Simulation summary

YMn2Cd (space group R3m) by GGA-PBEsol (remark: doubtful; without LO-TO splitting) => highest zone-center phonon frequency 267 cm⁻¹
MnGa (space group P2_13), at the lattice parameters of MnSi by PET-OMat-S (machine-learned potential) (remark: without LO-TO splitting) => highest zone-center phonon frequency 383 cm⁻¹
BaY3Pd (space group Pm-3m) by GGA-PBEsol (remark: without LO-TO splitting) => highest zone-center phonon frequency 197 cm⁻¹
ordered Ir3Si0.5Ge0.5 (space group I-42m), ε_[001] = +2.25%, uniaxial by PET-MAD-S 1.6 (machine-learned potential) (remark: without LO-TO splitting) => highest zone-center phonon frequency 355 cm⁻¹
Zr2Co (space group I4/mcm) by GGA-PBEsol (remark: without LO-TO splitting) => highest zone-center phonon frequency 207 cm⁻¹
HfV3P2 (space group I4mm), (110) biaxial strain, ε_∥ = +1.5%, ε_⊥ = 0 by GGA-PBEsol (remark: without LO-TO splitting) => highest zone-center phonon frequency 401 cm⁻¹
Ba2MgInZn2Ga4 (space group C222), (001) plane strained biaxially by -1.5% by CHGNet 0.3.0 (machine-learned potential) (remark: without LO-TO splitting) => highest zone-center phonon frequency 172 cm⁻¹
CdAlGaSe3Te (space group P1), (100) plane strained biaxially by -1.5% by GGA-PBEsol (remark: without LO-TO splitting) => highest zone-center phonon frequency 360 cm⁻¹
Si3CGe2 (space group I-4m2) by MACE-MPA-0 (machine-learned potential) (remark: doubtful: it relaxed to a cell whose proportions differ from the given one's by over 8%; without LO-TO splitting) => highest zone-center phonon frequency 544 cm⁻¹
LuScO2 (space group R-3m) by GGA-PBEsol (remark: without LO-TO splitting) => highest zone-center phonon frequency 647 cm⁻¹
InGa3N4 (space group P-4m2) by r²SCAN (remark: without LO-TO splitting) => highest zone-center phonon frequency 684 cm⁻¹
TaAgZnIn (space group P4mm), at the lattice parameters of ZrAgZnIn by r²SCAN (remark: without LO-TO splitting) => highest zone-center phonon frequency 174 cm⁻¹
InGa5Sb6 (space group P31m) by r²SCAN (remark: without LO-TO splitting) => highest zone-center phonon frequency 223 cm⁻¹
AlN (space group Fm-3m) by GGA-PBEsol (remark: without LO-TO splitting) => highest zone-center phonon frequency 466 cm⁻¹ [lab value: AlN (F-43m): highest zone-centre phonon = 646 cm⁻¹ (film, infrared spectroscopic ellipsometry)]
Ti6O (space group P-31m), ε_[11-20] = -2%, uniaxial by HSE06 (remark: without LO-TO splitting) => highest zone-center phonon frequency 527 cm⁻¹
TiAl3 (space group Pmmm) by LDA (remark: without LO-TO splitting) => highest zone-center phonon frequency 337 cm⁻¹
Ta3In (space group P4/mmm) by HISS+SOC (remark: without LO-TO splitting) => highest zone-center phonon frequency 192 cm⁻¹
L12 PtCu3, ε_[110] = +2%, uniaxial by PET-OMAD-S (machine-learned potential) (remark: without LO-TO splitting) => highest zone-center phonon frequency 234 cm⁻¹
rhombohedral perovskite LaCuO3, (10-10) plane strained biaxially by -1.5% by PET-OMAD-S (machine-learned potential) (remark: without LO-TO splitting) => highest zone-center phonon frequency 532 cm⁻¹
Li2AuCu3 (space group P4/mmm), at the lattice parameters of Pd2AuCu3 by MACE-MPA-0 (machine-learned potential) (remark: without LO-TO splitting) => highest zone-center phonon frequency 363 cm⁻¹
Cu2Ag2SnSb (space group P4mm) by GGA-PBEsol (remark: without LO-TO splitting) => highest zone-center phonon frequency 186 cm⁻¹
BeHgCd2S4 (space group R3m) by GGA-PBEsol (remark: without LO-TO splitting) => highest zone-center phonon frequency 599 cm⁻¹
ordered Si0.25Ge0.75 (space group R-3m) by r²SCAN (remark: without LO-TO splitting) => highest zone-center phonon frequency 470 cm⁻¹
BaSe2Te (space group Cc) by HSE06 (remark: doubtful: it relaxed to a cell whose proportions differ from the given one's by over 8%; without LO-TO splitting) => highest zone-center phonon frequency 227 cm⁻¹